MACE-MPA-0 (machine-learned potential) gives orthorhombic As2CaCePd2 (Pmma, #51) a V/N of 21.2 Å^3/atom. r²SCAN gives ScGa<sub>2</sub>AlN<sub>4</sub> (No. 25) a V/N of 11.9 Å^3/atom. MACE-MPA-0+D3(BJ) (machine-learned potential) gives Al5P3As2 (C2) a V/N of 21.1 Å^3/atom. rev-vdW-DF2 gives SnSiTe<sub>3</sub> (No. 162) (under biaxial strain of +0.75% in the (0001) plane) a V/N of 31.5 Å^3/atom. SevenNet-0 (machine-learned potential) gives Cd<sub>4</sub>HgO<sub>5</sub> (No. 12) a V/N of 13.9 Å^3/atom. PBEsol predicts that YAu<sub>3</sub>B<sub>2</sub> (No. 191) has a V/N of 15.1 Å^3/atom. r²SCAN gives BaS (Pm-3m) (at 1.5 GPa) a V/N of 27.4 Å^3/atom. In the lab, BaS (Fm-3m) at ambient pressure shows a volume of 32.58 Å³/atom (diffraction). SevenNet-l3i5 (machine-learned potential) gives AuSbO2 (R-3m) a V/N of 15.6 Å^3/atom.